Simulation summary

* CdSiP$_2$ (space group I$\bar{4}$2d, no. 122): BLYP bulk modulus 64 GPa; vs observed: bulk modulus = 97 GPa (chalcopyrite)
* rhombohedral AgTaO$_3$ (space group R3c, no. 161): HSEsol calculated least direct gap 3.43 eV
* B20 CoSi (space group P2$_1$3, no. 198): r2SCAN-L net magnetic moment 0.00 μB/atom
* Cr$_5$Ge$_3$ (space group I4/mcm, no. 140): vdW-DF-cx spin moment of Cr 0.46 μB
* Lu$_2$O$_3$ (space group Ia$\bar{3}$, no. 206): r2SCAN bulk modulus 163 GPa; vs observed: bulk modulus = 161 GPa (powder, sonic resonance)
* SrSn$_2$Se$_4$ (space group Fdd2, no. 43): SCAN (remark: it relaxed far from the starting structure) lattice constant a 21.232 Å, lattice constant b 21.249 Å, lattice constant c 15.223 Å; vs observed: a = 21.892, b = 21.893, c = 13.547 Å (293 K, diffraction, on the paper's own axes)
* cadmium thiogallate (CdGa$_2$S$_4$): r2SCAN cohesive energy 3.48 eV per atom
* kalininite (ZnCr$_2$S$_4$): vdW-DF2 elastic constant C33 116 GPa, elastic constant C44 46.2 GPa, elastic constant C66 46.2 GPa
* tarapacaite (K$_2$CrO$_4$): revTPSS (remark: without LO-TO splitting) highest zone-center phonon frequency 942 cm-1
* KPb2Cl5 (space group P21/c): r2SCAN+rVV10 (remark: it relaxed far from the starting structure) isotropic shear modulus 13.5 GPa, isotropic Young's modulus 35.1 GPa, isotropic Poisson's ratio 0.299, elastic constant C11 49.8 GPa, elastic constant C12 23.4 GPa, elastic constant C13 23.9 GPa; vs observed: shear modulus = 11 GPa (G44, approximate), Young's modulus = 29.9 GPa (E1, approximate)
* Bi2Fe4O9 (space group Pbam): vdW-DF3-opt2 spin moment of Fe 3.38 μB, spin moment of O 0.18 μB; vs observed: ordered moment = 3.73 μB (single crystal, for Fe, 15 K, single-crystal neutron diffraction)
* Fe2P-type Pd$_2$Ge: PBE0 volume 14.9 Å³/atom
* NaBrO3 (space group P213, No. 198): HSE06+D3 (remark: of the electrons alone, at long wavelengths) refractive index 1.60, birefringence 0.000; vs observed: refractive index = 1.6168 (cubic, at 589 nm)
* KAsSe$_2$ (space group Cc, no. 9): HSEsol formation energy -0.67 eV/atom
* Na$_2$Ti$_2$As$_2$O (space group I4/mmm, no. 139): r2SCAN+D3 formation energy -1.46 eV/atom
* La$_3$LuSe$_6$ (space group Pnnm, no. 58): PBE0 volume 27.3 Å³/atom; vs observed: volume = 26.68 Å³/atom (193 K, diffraction)
* L12 Pd$_3$Pb: r2SCAN volume 17.0 Å³/atom; vs observed: volume = 16.16 Å³/atom (diffraction)
* cubic La2O3 (space group Ia-3): HSE06+D3 lattice constant a 11.249 Å; vs observed: a = 11.4 Å (powder)
* UO (space group Fm$\bar{3}$m, no. 225): rev-vdW-DF2 lattice constant a 4.836 Å; vs observed: a = 4.93 Å (cF8)
* NdAlO$_3$ (space group R$\bar{3}$c, no. 167): r2SCAN static dielectric constant 23.5; vs observed: static permittivity = 22.3 (ceramic, at 10 GHz)
* Cs$_2$PdSe$_8$ (space group I4$_1$/acd, no. 142): r2SCAN-L lattice constant a 15.245 Å, lattice constant c 13.117 Å
* KClO4 (space group Pnma): r2SCAN+D3 formation energy -0.79 eV/atom; vs observed: formation enthalpy = -432.8 kJ/mol (298.15 K, evaluated thermochemical table)
* delafossite PdCrO$_2$: r2SCANh (remark: in its own antiferromagnetic order) net magnetic moment 0.00 μB/atom
* CdCl$_2$ (space group R$\bar{3}$m, no. 166): vdW-DF2 volume 27.3 Å³/atom; vs observed: volume = 24.94 Å³/atom (diffraction)